First-principles data

Task: estimate the HSE06 hybrid DFT result for HgScAu2Si2 (P-6m2) (remark: without LO-TO splitting).
Answer: top zone-centre optical mode 327 cm-1

Q: What does PET-OMAD-S (machine-learned potential) give for In2Y2BN5 (R-3m) (remark: without LO-TO splitting)?
A: The top zone-centre optical mode is 632 cm-1.

Task: estimate the DFT (PBEsol) result for Al3PtRu2 (P4/mmm) (remark: without LO-TO splitting).
Answer: top zone-centre optical mode 357 cm-1

Task: estimate the DFT (PBEsol) result for WRbCs2Br6 (Fm-3m) (remark: without LO-TO splitting).
Answer: top zone-centre optical mode 211 cm-1

Q: What does r2SCAN meta-GGA give for ZnAgCuGeS4 (I-4) (shear strain of +3.38% between the [110] and [001] directions) (remark: without LO-TO splitting)?
A: The top zone-centre optical mode is 367 cm-1.

Task: estimate the r2SCAN meta-GGA result for Ti2TaSiC4 (P3m1) (remark: without LO-TO splitting).
Answer: top zone-centre optical mode 770 cm-1

Q: What does SevenNet-l3i5 (machine-learned potential) give for Mo4RuNb (Cmmm) (remark: without LO-TO splitting)?
A: The top zone-centre optical mode is 209 cm-1.

Task: estimate the r2SCAN meta-GGA result for monoclinic aluminum orthoniobate (remark: without LO-TO splitting).
Answer: top zone-centre optical mode 935 cm-1

Task: estimate the SevenNet-l3i5+D3(BJ) (machine-learned potential) result for RbCsSb2F8 (C2) (remark: doubtful: it relaxed to a cell whose proportions differ from the given one's by over 8%; without LO-TO splitting).
Answer: top zone-centre optical mode 541 cm-1

Task: estimate the DFT (PBEsol) result for Ir2Ti3Si3 (P-62m) (remark: without LO-TO splitting).
Answer: top zone-centre optical mode 454 cm-1

Task: estimate the optB88-vdW result for SrMgLa2 (Fm-3m) (remark: without LO-TO splitting).
Answer: top zone-centre optical mode 158 cm-1

Q: What does r2SCAN meta-GGA give for plumbic oxide (C2/m) (+3% axial strain along [010] at fixed cross-section) (remark: without LO-TO splitting)?
A: The top zone-centre optical mode is 610 cm-1.
Experiment gives unstrained PbO2 (P42/mnm) a highest zone-centre phonon of 653 cm⁻¹ (Raman).